DFT results

Task: estimate the DFT-r2SCAN result for K2Li2HfS4 [C2/m].
Answer: electron DOS mass m_de 1.9 m0, conduction band effective density of states N_c at 300 K 6.8e+19 per cm³, energy separation between the two lowest conduction bands 1.53 eV, effective mass of holes 0.93 m0, effective hole mass for density of states calculations 2.2 m0 and effective density of states for holes at T = 300 K 8.3e+19 per cm³

Q: What does r²SCAN+rVV10 give for Cs2Pb2Te2Se [C2/m]?
A: The mean Bader basin volume V_Bader of Cs is 41.9 Å³, the mean Bader basin volume V_Bader of Pb is 32.9 Å³, the mean Bader basin volume V_Bader of Te is 55.5 Å³ and the mean Bader basin volume V_Bader of Se is 41.8 Å³.

Q: What does DFT-r2SCAN give for Co3Mn2Zn [Cmmm]?
A: The dip position in the reflection spectrum is 610 nm and the R at the reflectance dip is 47 %.

Task: estimate the DFT-r2SCAN result for Ag2IO6Y [R-3].
Answer: minimum iodine–oxygen bond distance d_min 1.88 Å, minimum yttrium–oxygen bond distance d_min 2.26 Å and minimum silver–oxygen bond distance d_min 2.35 Å

Task: estimate the DFT-r2SCAN result for Mn4TaTi [F-43m].
Answer: reflectivity at 450 nm 59 %, reflectivity at 550 nm 59 %, reflectivity at 633 nm 59 % and reflectivity at 650 nm 59 %

Q: What does r²SCAN+rVV10 shifted to the HSE06 gap give for C12H12CuN10O2 [P21/c]?
A: The principal index of refraction at λ = 589 nm with vibration direction 33° from c is 1.47, the refractive index n_b at 589 nm is 1.86 and the refractive index n at 23° from [100] (λ = 589 nm) is 1.92.

Q: What does DFT-r2SCAN give for MgAgGa2 [C2/c]?
A: The spectral width of the hyperbolic regime is 0.00 eV and the average interband contribution to Im(ε) in the 800–2500 nm range is 68.

Task: estimate the DFT-r2SCAN result for As2O7Sr2 [C2/m].
Answer: volume 16.2 Å3/atom

Q: What does DFT-r2SCAN give for Ta4CoAs [I422]?
A: The per-atom electron population of the occupied Ta(5d) states is 4.1, the normalized first moment of the occupied Ta 5d projected density of states about E_F is -2.37 eV, the per-atom electron population of the occupied Co(3d) states is 7.8, the normalized first moment of the occupied Co 3d projected density of states about E_F is -2.13 eV, the per-atom electron population of the occupied As(4s) states is 1.4 and the normalized first moment of the occupied As 4s projected density of states about E_F is -13.25 eV.

Task: estimate the DFT-r2SCAN result for Rh5CuIn6 [P2/m].
Answer: PDOS(E_F) of rhodium 4d orbitals per eV per atom of Rh 0.57, PDOS(E_F) of copper 3d orbitals per eV per atom of Cu 0.099, PDOS(E_F) of indium 5s orbitals per eV per atom of In 0.028 and PDOS(E_F) of indium 5p orbitals per eV per atom of In 0.22

Task: estimate the DFT-r2SCAN result for Al3CrGe2La3 [P-62m].
Answer: electric field gradient (EFG) V_zz at lanthanum nuclei 7.46 ×10²¹ V/m², asymmetry parameter of the electric field gradient at La 0.20, abs(C_Q) for La 37.1 MHz, highest nuclear quadrupole resonance frequency of lanthanum 7.93 MHz, electric field gradient (EFG) V_zz at chromium nuclei -2.13 ×10²¹ V/m² and asymmetry parameter of the electric field gradient at Cr 0.00

Task: estimate the r²SCAN+rVV10 result for Cl4Fr2Hg [I4/mmm].
Answer: G-modulus 5.1 GPa, Young's modulus E 14.2 GPa, negative ratio of transverse to axial strain 0.39, density ρ 5.34 g/cm³, bulk modulus (K) 20.2 GPa and universal anisotropy index A^U 5.4

Task: estimate the DFT-r2SCAN result for B20 MnSi [P2_13].
Answer: volume dependence of the magnetic moment, ∂ln m/∂ln V 0.93 and bulk modulus (K) 187 GPa
Measurements on it find a bulk modulus of 164 GPa.

Q: What does DFT-r2SCAN give for LaMnSi2 [P2_1/m]?
A: The bulk resistivity times mean free path along the axis where the product is largest is 37.1 ×10⁻¹⁶ Ω m².

Task: estimate the DFT-r2SCAN result for BrRe3S4 [P2_1/c].
Answer: hole effective mass along the a axis 2.6 m0, hole mass along the b-axis 13 m0 and effective mass of holes along c* 14 m0

Task: estimate the DFT-r2SCAN result for Sn2Sr8Zn [C2/m].
Answer: formation energy per atom -0.39 eV per atom